Calculations on LiRuO₃ (R32) with r²SCAN linear response yield a width of the magnon spectrum calculated by linear response of 253 meV, a Weiss temperature from linear-response exchange parameters of -1013 K and a linear-response magnon speed of 74.8 km s⁻¹. With r²SCAN+rVV10, we obtain for Cs₃Ni₂O₅ (Cm) (remark: the magnetic order is undecided) a net magnetization of 0.10 μ_B/atom. With r²SCAN+rVV10, we obtain for KBiNi₂O₄ (P4/mmm) a modulus of rigidity of 65 GPa and a Young's modulus of 161 GPa. With r2SCAN, we obtain for LiBeAs (P6₃mc) a calculated band gap of 1.72 eV. Calculations on ZrVW (P4̄m2) with PBE yield an enthalpy of formation of -0.07 eV/atom. Calculations on MnPtO4 (P2/m) with r2SCAN yield a density of 8.71 g/cm³, an energy relative to competing phases of 24 meV atom⁻¹ and a cohesive energy of the solid of 4.67 eV/atom. Calculations on KGdO₂ (R3̄m) with PBE yield a V/N of 17.0 Å3/atom. Calculations on K₄PdP₂Br₂ (Ima2) with r²SCAN+rVV10 yield a calculated band gap of 1.45 eV. Calculations on Co₃SnO₆ (R3) with r²SCAN+U yield a V/N of 10.3 Å3/atom. With r²SCAN+rVV10, we obtain for Na₂CaSc₂S₅ (R3m) a V/N of 20.6 Å3/atom. Calculations on MnCo₄Ga (P3m1) with r2SCAN yield a calculated band gap of 0.00 eV. Calculations on CaBe(CO3)2 (I-42d) with r2SCAN yield an incompressibility of 96 GPa. With r²SCAN+U, we obtain for Li3CrF6 (P-4n2) (remark: the magnetic order is undecided) a net magnetization of 0.30 μ_B/atom. With PBE, we obtain for CoNi₂P (I4̄) an enthalpy of formation of -0.42 eV/atom. With r²SCAN+U, we obtain for NiFe₂F₆ (P4₂/mnm) a density of 4.42 g/cm³ and an energy relative to competing phases of 4 meV atom⁻¹. Calculations on CaNH (Pnma) with HSE06 yield a calculated direct band gap of 3.47 eV. Calculations on YRhAl (Pnma) with PBE yield a net magnetization of 0.00 μ_B/atom. Calculations on AcCdInO₄ (Pnma) with r2SCAN yield a calculated direct band gap of 1.93 eV. Calculations on CdNiCrO₄ (Imma) with r2SCAN yield a net magnetization of 0.57 μ_B/atom. With PBE, we obtain for RhPd7 (Fm-3m) an enthalpy of formation of 0.04 eV/atom. With r²SCAN+U+rVV10, we obtain for Ti2BrCl3 (Ima2) a maximum magnetic moment on an individual atom of 1.54 μ_B, a saturation magnetic polarisation J_s of 0.00 T and an energy gain of the FM state over the most stable alternative spin configuration of -29 meV per magnetic atom. With r²SCAN+rVV10, we obtain for LiMnVO₄ (Imma) a net magnetization of 0.00 μ_B/atom. With r2SCAN, we obtain for V₃S₄ (P6₃/m) a V/N of 18.4 Å3/atom. Experiment gives it a volume of 16.89 Å³/atom (100 K, diffraction). Calculations on ordered AlAs₀.₅P₀.₅ (I4̄2d) with HSE06 with spin-orbit coupling yield a calculated band gap of 2.09 eV.